DFT results

chalcopyrite silver gallium disulfide (space group I4̄2d) by SevenNet-l3i5+D3(BJ) (machine-learned potential) -> mean atomic volume 21.3 Å^3/atom [expt.: volume = 21.30 Å³/atom (diffraction)]
Bi₂S₂Se (space group Immm) by PBEsol -> mean atomic volume 29.4 Å^3/atom
LaGe (space group Cmcm) by r2SCAN -> mean atomic volume 26.9 Å^3/atom [expt.: volume = 26.46 Å³/atom (diffraction)]
HfIrCoAl (space group F4̄3m) by PBEsol -> mean atomic volume 14.5 Å^3/atom